DFT results

compound, symmetry, system, lab value, functional, remark, result
cubic RuRb₄S₄, P-43m, -, -, PET-OMat-S (machine-learned potential), -, ΔEf -0.73 eV/atom
trigonal InAl₂N₃, P-3m1, under biaxial strain of -2% in the (0001) plane, -, LDA, -, me* 0.37 m_e
SrBaRu2O6, P4/mmm, -, -, MACE-MPA-0 (machine-learned potential), -, arithmetic mean of the Voigt and Reuss shear moduli 58.92 GPa; Young's modulus E in the Hill approximation 157.9 GPa; elastic stiffness coefficient c11 225.9 GPa; elastic stiffness coefficient c12 135.0 GPa; elastic stiffness coefficient c13 131.9 GPa; elastic stiffness coefficient c33 232.3 GPa
rhombohedral ordered Zr₀.₅Ti₀.₅N, R-3m, -, -, PBE+SOC, -, calculated energy gap 0.00 eV
tetragonal ordered Ga₀.₂Al₀.₈P, I-4m2, under biaxial strain of -1% in the (001) plane, -, PBE, -, static k value 10.8
monoclinic ordered LiGa₀.₅Al₀.₅O₂, C2/m, -, -, PBE, -, me* 0.46 m_e
orthorhombic CoRu₅NbTa, Immm, -, -, PBEsol, -, DOS within ~0.2 eV of EF 1.164 states/eV per atom
cubic FeTiSr₂O₆, Fm-3m, "uniaxial ε_[110] = +3%, ε⊥ = 0", -, vdW-DF2, -, uniaxial stress (tension positive) 2.466 GPa
Mn3S2Se, I-4m2, -2.4% biaxial strain in the (001) plane, -, PBE, not the ground state, DOS within ~0.2 eV of EF 0.346 states/eV per atom; spin polarization ratio near the Fermi energy -30.47 %; maximum atom-resolved spin moment 4.344 μ_B; E(ε) − E(0) 4.063 meV atom⁻¹; mean in-plane stress σ∥ (positive = tensile) -1.033 GPa
MgZnCl4, Cmmm, -, -, r2SCAN, -, mh* (harmonic average over directions) 1.573 m_e
hexagonal NbMoSe₄, P-6m2, at p = 2 GPa, -, LAK, -, DOS within ~0.2 eV of EF 0.436 states/eV per atom
monoclinic ordered Hf₀.₅Ti₀.₅Si, P2₁/m, "+1.6% equibiaxial strain in (001), other strain components zero", -, CHGNet 0.3.0 (machine-learned potential), -, E(ε) − E(0) 7.322 meV atom⁻¹; mean in-plane stress σ∥ (positive = tensile) 4.487 GPa
TaNb5N6, P-6m2, at 10 GPa, -, PBE, -, mean atomic volume 10.4 Å3/atom
trigonal ordered Si₁.₅Ge₀.₅C, P3m1, at p = 4 GPa, -, GFN1-xTB (tight binding), doubtful: it relaxed to a cell whose proportions differ from the given one's by over 8%, mean atomic volume 14.1 Å3/atom
tetragonal Al₃PAs₂, I-4m2, -, -, LDA, -, mh* (harmonic average over directions) 0.273 m_e; arithmetic mean of the Voigt and Reuss shear moduli 44.94 GPa; Young's modulus E in the Hill approximation 113.3 GPa; elastic stiffness coefficient c11 148.0 GPa; elastic stiffness coefficient c12 30.97 GPa
hexagonal Y₂F₃Cl₃, P-6m2, -, -, BLYP, -, calculated minimum direct energy gap 4.179 eV
Ga3AlN4, P-43m, -, "Al0.25Ga0.75N (alloy): optical gap = 4.2 eV (film, nanostructure, 10 K, approximate absorption edge, waveguide layer in GaN quantum dot heterostructure, photoluminescence excitation)", GW (G₀W₀@PBEsol), -, calculated energy gap 3.37 eV
tetragonal Au₅HCl₄, I4/mmm, -, -, PBEsol, doubtful: it includes the strain energy of another functional's geometry, ΔEf 0.00 eV/atom
wurtzite indium nitride, P6₃mc, at p = 3 GPa, InN (P63mc) at ambient pressure: volume = 15.39 Å³/atom (diffraction), r2SCAN, -, mean atomic volume 15.3 Å3/atom
Co3Cu4Pt, P3m1, "+2.4% biaxial strain in the (0001) plane, other dimensions held", -, PBEsol, -, mean nearest-neighbour (NN) spacing 2.509 Å; min. Co–1NN distance 2.393 Å; longest Co–X distance (X = first-shell neighbor) 2.615 Å
cubic OsCaSr₂O₆, Fm-3m, -, -, PBEsol, -, ρ 6.035 g cm⁻³; mean nearest-neighbour (NN) spacing 2.137 Å; lattice parameter a 8.203 Å; mean bond length between the Ca site and its 6 nearest neighbours 2.192 Å
monoclinic CoPdLa₄O₈, C2/m, -, -, MACE-MPA-0 (machine-learned potential), -, mean atomic volume 15.3 Å3/atom
TiSnS₂Se₂, -, "isolated sheet, in the unit cell of SnGeS₂Se₂", -, r2SCAN, -, DOS within ~0.2 eV of EF 0.192 states/eV per atom
tetragonal Sc₂LaS₄I, P4/mmm, in the unit cell of LaSc₂S₄Br, -, r2SCAN, -, elastic stiffness coefficient c33 81.89 GPa; elastic stiffness coefficient c44 5.66 GPa; Poisson's ratio (Hill) 0.384